DFT results

| compound | symmetry | system | theory | result | expt. |
|---|---|---|---|---|---|
| Tl₈TiO₆ | R-3 | (0001) slab | r2SCAN+rVV10 | surface energy γ 0.31 J m-2 | - |
| Sc₂ZrNi₂ | C2/m | - | r2SCAN meta-GGA | volume 18.2 A^3/atom | - |
| BeZnGe₂As₄ | I-4 | - | a fit to the RPA's screening (on r2SCAN's bands) | inverse screening length 1.21 Å⁻¹ | - |
| WSi2N4 | R3m | - | HSE06 hybrid DFT | computed bandgap energy 2.61 eV | - |
| HgCd₂F₆ | P3₁12 | - | r2SCAN+rVV10 | E_form -2.24 eV/atom | - |
| Zr₆IrTe₂ | P-62m | - | r2SCAN meta-GGA | shear elastic modulus 62 GPa; Young's modulus (Y) 160 GPa | - |
| MgAl2S4 | P4122 | - | r2SCAN+rVV10 | volume 18.4 A^3/atom | MgAl2S4 (Pnma): volume 19.10 Å³/atom (diffraction) |
| TiV₂Tc₂ | I4/mmm | (1 0 0) slab | r2SCAN meta-GGA | electron work function 3.96 eV | - |